| crystal | space group | system | theory | remark | electron affinity [eV] | lab value |
|---|---|---|---|---|---|---|
| CuFrO | Cmcm | (100) face, 12.2 Å thin film | DFT-PBEsol | - | 1.67 | - |
| ScOCl | - | sheet | DFT (LDA) | - | 4.38 | - |
| Bi2O2ClBr | P4mm | two-dimensional structure, 1L nanosheet | rev-vdW-DF2 | doubtful | 4.99 | - |
| Nowotny–Juza lithium zinc arsenide | - | (110) face, 8.3 Å thin film | DFT-HSE06 | - | 2.74 | - |
| SnCsS3 | - | film with its surfaces parallel to the (110) planes, thickness ≈ 7 Å, Se substituted for the outermost S | DFT-r2SCAN | - | 2.98 | - |
| orthorhombic SiAs2 | Pbam | sheet, 1 layer | PBEsol+D3 | - | 3.94 | - |
| GaBiO3 | Pcca | (001) face, 14.9 Å thin film | vdW-DF | - | 2.73 | - |
| Sb2SSeTe | - | point defect Se_S[0] (site 2 of 2) in a sheet, 20-site supercell | DFT-PBEsol | - | 4.63 | - |
| BiCdKCl6 | P312 | (11-20) face, 10.4 Å thin film | DFT-r2SCAN | - | 3.73 | - |
| Ba3IrC3N3 | P63/m | (0001) surface, 11.4 Å film | DFT-HSE06 | - | 1.51 | - |
| Hg2SSe | I-42d | (110) surface, 8.5 Å film | DFT-r2SCAN | - | 4.74 | - |
| silver gallium telluride (AgGaTe2) | P2_1/c | (010) face, 8.2 Å thin film | HISS+SOC | - | 3.67 | - |
| Zn2NBr | Pna2_1 | (100) face, 6.2 Å thin film | HISS+SOC | - | 2.79 | - |
| In2Sc3Te6 | C2/m | (110) face, 11.9 Å thin film | DFT (LDA) | - | 4.87 | - |
| Cu2SiS3 | Cmc2_1 | (110) face, 5.4 Å thin film | HISS | - | 4.02 | - |
| SnSe3 | P2_1/m | (010) face, 8.2 Å thin film | DFT-r2SCAN | - | 4.85 | - |
| germanium selenide (GeSe) | Imm2 | (010) face, 15.8 Å thin film | MS-PBEl | - | 4.27 | GeSe (Pnma): electron affinity 4.27 eV (ionisation energy less the band gap) |
| Ti2Al2BaO8 | P-3 | (10-11) face, 4.1 Å thin film | DFT-PBEsol | - | 2.41 | - |
| Zn2HgS3 | Imm2 | (100) face, 7.8 Å thin film | N12-SX | - | 3.63 | - |
| SnPt2Se6 | P-31m | sheet, 2 layers | optB88-vdW | - | 4.70 | - |
| Rb2NiS2 | Immm | (100) surface, 10.3 Å film | DFT-r2SCAN | - | 1.92 | - |
| CuAl2AsSe2 | I-4m2 | (100) surface, 3.9 Å film | DFT-HSE06 | - | 3.58 | - |
| perovskite SrHfS3 | Pnma | (100) surface, 3.5 Å film | DFT-PBEsol | - | 4.60 | - |
| Mg2HfO4 | C2/m | (100) surface, 15.8 Å film | r2SCAN+rVV10 | - | 2.12 | - |